Simulation summary

| formula | space group | system | functional | remark | result | observed |
|---|---|---|---|---|---|---|
| La3V2O7 (lanthanum vanadium oxide) | I4/mmm | - | AM05+SOC | not the ground state | computed band gap 0.00 eV | - |
| C22H12S4 | P-1 | - | HSE06+D3(BJ) | doubtful: the cell isn't fully relaxed | computed smallest direct gap 2.372 eV | - |
| intermetallic MgTiCdGa | Pmmm | biaxial ε∥ = -1%, (010) plane | MACE-MPA-0 (machine-learned potential) | - | volume 17.8 Å³/atom | - |
| Co3 Mn1 Se2 Te2 | Cmm2 | - | vdW-DF-cx | doubtful: it includes the strain energy of another functional's geometry | formation energy -0.12 eV/atom | - |
| Lu4 S4 Te3 | C2/m | - | PET-OMat-S (machine-learned potential) | - | volume 26.4 Å³/atom | - |
| K2CaTiSe4 (potassium calcium titanium selenide) | P1 | - | PET-OMat-S (machine-learned potential) | - | bulk modulus 29 GPa | - |
| LaAlF6 (lanthanum aluminum fluoride) | Fm-3m | ε_[110] = -1%, uniaxial | PBEsol | - | energy relative to the unstrained cell 0.256 meV/atom; uniaxial stress, positive in tension -0.452 GPa | - |
| Hg1 Pb2 Se1 Te2 | I4/mmm | - | HSE06 | doubtful: it includes the strain energy of another functional's geometry | formation energy -0.32 eV/atom | - |
| Co2CuIn2 | I4/mmm | +2.4% uniaxial strain along [100] | vdW-DF2 | - | computed band gap 0.00 eV | - |
| InGa4AlP6 (indium gallium aluminum phosphide) | Pmm2 | ε_[001] = +3%, uniaxial | rSCAN | - | computed band gap 1.71 eV | - |
| Bi2 Sb1 Te4 | Imma | - | LDA | - | density of states within about 0.4 eV of the Fermi level 0.364 states/eV per atom | - |
| intermetallic La4Ag3Au | P4/mmm | at p = 4 GPa | r²SCAN | - | lattice constant a 3.733 Å; lattice constant c 14.88 Å; density 8.621 g/cm³; mean distance to the nearest neighbour 3.212 Å; shortest distance from Au to its first shell of neighbours 3.197 Å; longest distance from Au to its first shell of neighbours 3.197 Å | - |
| ordered InP0.2Sb0.8 | I-4 | at p = 3 GPa | PBEsol | - | volume 30.5 Å³/atom | - |
| As3 B2 In4 Sb3 | P-4m2 | - | r²SCAN | - | elastic constant C33 99.63 GPa; elastic constant C44 32.44 GPa; Poisson's ratio (Hill average) 0.307; Vickers hardness (empirical estimate) 4.095 GPa; longitudinal speed of sound in a polycrystal 4.122 km/s; transverse speed of sound in a polycrystal 2.175 km/s | - |
| L12 Ni3Fe | Pm-3m | - | PBEsol | - | net magnetic moment 1.16 μB/atom | saturation moment per atom = 1.2 μB (Cu3Au type, 0 K, ordered state) |
| C1 Si4 Sn1 | Imm2 | - | r²SCAN | - | longest distance from Si to its first shell of neighbours 2.519 Å | - |
| intermetallic Sr2AuAl | Amm2 | - | r²SCAN+SOC | - | formation energy -0.53 eV/atom | - |
| CdI2-type tin(IV) selenide | - | - | r²SCAN+D3(BJ) | - | elastic Debye temperature 205.1 K | Debye temperature = 180 K (1T, CdI2-type, powder, calorimetric, low-temperature heat capacity) |
| Pb3MgS4 (lead magnesium sulfide) | P4/mmm | biaxial ε∥ = +2%, (001) plane | SCAN | - | hole mass (harmonic mean over directions) 0.154 m_e; energy relative to the unstrained cell 8.047 meV/atom; mean in-plane stress, positive in tension 2.507 GPa | - |
| intermetallic Y3Tl | Pm-3m | biaxial ε∥ = +1.5%, (111) plane | r²SCAN | - | density of states within about 0.2 eV of the Fermi level 1.530 states/eV per atom; mean Fermi velocity 2.207 10⁵ m/s; energy relative to the unstrained cell 3.923 meV/atom; mean in-plane stress, positive in tension 1.339 GPa | - |
| C4H8N2O2Se | P-1 | - | rVV10 | - | volume 9.6 Å³/atom | - |
| SiO2 | Cc | - | HSE06 | - | shortest distance from Si to its first shell of neighbours 1.602 Å; longest distance from Si to its first shell of neighbours 1.610 Å | - |
| intermetallic Ta8Nb2Ni | C2/m | - | PET-OMat-S (machine-learned potential) | without LO-TO splitting | highest zone-center phonon frequency 208 cm-1 | - |
| Sc3GaO (scandium gallium oxide) | Pm-3m | - | MACE-MPA-0 (machine-learned potential) | - | volume 16.7 Å³/atom | - |